First-principles data

Mn<sub>3</sub>Fe<sub>3</sub>Co<sub>2</sub>Ni<sub>2</sub> (P4mm), -1.5% (001) biaxial strain
functional: GGA-PBEsol
remark: doubtful
length of lattice vector a: 2.399 Å
c-axis length: 17.76 Å
crystal density: 9.223 g/cm3
mean distance to the closest neighbouring atom: 2.399 Å
min. Ni–1NN distance: 2.399 Å
longest Ni bond length in the first coordination shell: 2.499 Å

Zr<sub>2</sub>Sn (P4/nmm)
functional: PET-MAD-S 1.6 (machine-learned potential)
average volume per atom: 23 A^3/atom

CuNCO (P2<sub>1</sub>/m), -0.75% (001) biaxial strain
functional: r²SCAN+D3(BJ)
CBM effective mass: 1.24 m₀

WMoO<sub>6</sub> (R3m), -0.5% (0001) biaxial strain
functional: r²SCAN0
calculated direct gap E<sub>g</sub>,dir: 4.348 eV

MgAu<sub>5</sub>Ag<sub>2</sub> (I4/mmm)
functional: EAM (force field)
elastic constant C<sub>44</sub>: 44.32 GPa
Poisson's ratio (Voigt–Reuss–Hill average): 0.398
polycrystalline longitudinal elastic wave velocity v<sub>l</sub>: 3.422 km/s
shear sound speed (polycrystalline): 1.407 km/s
θ<sub>D</sub> from the mean sound velocity: 183.8 K

Mn<sub>2</sub>FeGe (P4/mmm)
functional: r²SCAN
remark: doubtful: it relaxed to a cell whose proportions differ from the given one's by over 8%
density of states within about 0.2 eV of the Fermi energy: 0.435 states/eV per atom
mean magnitude of the group velocity on the Fermi surface: 2.696 10⁵ m/s
spin polarization near the Fermi level: -22.68 %
maximum atom-resolved spin moment: 3.104 μ_B

Al<sub>8</sub>As<sub>3</sub>Sb<sub>5</sub> (R3m), pressure: 2 GPa
functional: GGA-PBEsol
calculated band gap: 0.4 eV

In<sub>5</sub>AlP<sub>5</sub>As (P3m1)
functional: GFN1-xTB (tight binding)
average volume per atom: 26 A^3/atom

Zr<sub>2</sub>Si<sub>3</sub>C<sub>2</sub>Ge<sub>3</sub> (R3m)
functional: r²SCAN
density of states within about 0.2 eV of the Fermi energy: 0.510 states/eV per atom

Sn<sub>3</sub>PbO<sub>8</sub> (Pm), +2% biaxial strain in (001), no Poisson relaxation
functional: SCAN+rVV10
calculated band gap: 0.5 eV

HgCd<sub>3</sub>Zn<sub>4</sub>Te<sub>8</sub> (R3m), [0001]–[1-100] shear strain: +2.4%
functional: r²SCAN
CBM effective mass: 0.08 m₀

Fe7Ir (P4/mmm)
functional: GGA-PBEsol
wavenumber of the lowest-lying optical phonon at the Brillouin zone centre (negative if imaginary): 145.3 cm-1

Ir<sub>4</sub>NiCu (P3m1)
functional: GGA-PBEsol
average volume per atom: 13 A^3/atom

Sr2RhCoN (P4/mmm)
functional: MS0
remark: doubtful: the cell isn't fully relaxed
average volume per atom: 22 A^3/atom

CaCuAsF (P4/nmm), -1% uniaxial strain along [100]
functional: r²SCAN+D3(BJ)
density of states within about 0.2 eV of the Fermi energy: 0.340 states/eV per atom
E(ε) − E(0): 0.197 meV atom⁻¹
uniaxial tensile stress (negative in compression): -0.790 GPa

V<sub>2</sub>Pd<sub>2</sub>GeSi (Pmc2<sub>1</sub>)
functional: HSE
density of states within about 0.4 eV of the Fermi energy: 0.381 states/eV per atom
spin polarization near the Fermi level: -5.26 %
maximum atom-resolved spin moment: 2.242 μ_B

CoPtAgCu (Pmm2), at the lattice parameters of CoNiAgCu
functional: SevenNet-0 (machine-learned potential)
bulk modulus K: 299 GPa

Mg<sub>2</sub>Cd<sub>2</sub>S<sub>3</sub>Se (R3m)
functional: PBEsol+D3
remark: doubtful: it includes the strain energy of another functional's geometry
heat of formation: -1.0 eV per atom

IrGe (P2<sub>1</sub>3)
functional: rev-vdW-DF2
remark: doubtful: it includes the strain energy of another functional's geometry
heat of formation: -0.2 eV per atom
observed: IrGe (Pnma): formation enthalpy -66.2 kJ/mol (by direct synthesis calorimetry)

Al<sub>3</sub>SiCP<sub>2</sub>N (P1)
functional: HSE
heat of formation: -0.5 eV per atom

C10H18Br2N4S2Sn (P-1)
functional: r²SCAN+D3(BJ)
length of lattice vector a: 6.920 Å
b-axis length: 7.245 Å
c-axis length: 8.656 Å
crystal density: 2.166 g/cm3
mean distance to the closest neighbouring atom: 1.217 Å
observed: a = 8.641, b = 7.236, c = 7.337 Å (293 K, X-ray diffraction, on the paper's own axes)

MgMnCoPt (F-43m)
functional: HSE
density of states within about 0.4 eV of the Fermi energy: 0.477 states/eV per atom
spin polarization near the Fermi level: -49.53 %
maximum atom-resolved spin moment: 4.045 μ_B

NbAg2 (Immm), on the lattice of NbPt2
functional: GGA-PBEsol
density of states within about 0.2 eV of the Fermi energy: 0.665 states/eV per atom
mean magnitude of the group velocity on the Fermi surface: 3.835 10⁵ m/s
Hill shear modulus: 65.68 GPa
VRH-averaged elastic modulus E: 179.5 GPa
Poisson's ratio (Voigt–Reuss–Hill average): 0.366
polycrystalline longitudinal elastic wave velocity v<sub>l</sub>: 5.324 km/s

CoPd4Al5 (P4/mmm)
functional: MACE-MPA-0 (machine-learned potential)
bulk modulus K: 160 GPa

Sr2AuSn (Amm2)
functional: rev-vdW-DF2
remark: doubtful: it relaxed to a cell whose proportions differ from the given one's by over 8%
heat of formation: -0.7 eV per atom

CaCuO<sub>2</sub> (Cmmm), +1% uniaxial deformation along [001]
functional: HSE
average volume per atom: 12 A^3/atom

ScFeCo (Imma)
functional: SevenNet-l3i5 (machine-learned potential)
average volume per atom: 14 A^3/atom

SnClI (Pnma)
functional: SevenNet-0 (machine-learned potential)
remark: doubtful: it includes the strain energy of another functional's geometry
heat of formation: -0.9 eV per atom

silicon monotelluride (C2), +0.5% uniaxial deformation along [100]
functional: rVV10
average volume per atom: 31 A^3/atom

PbTi<sub>4</sub>O<sub>9</sub> (C2)
functional: SG4
remark: doubtful
hole effective mass m<sub>h</sub>* harmonically averaged over directions: 3.167 m₀

KBaAs (P-62m)
functional: r²SCAN
bulk modulus K: 27 GPa

TaW<sub>2</sub>SiMo<sub>2</sub> (I4/mmm)
functional: r²SCAN
crystal density: 13.68 g/cm3
mean distance to the closest neighbouring atom: 2.693 Å
length of lattice vector a: 4.476 Å
c-axis length: 18.63 Å
Si-site bond length averaged over the 8 nearest neighbours: 2.705 Å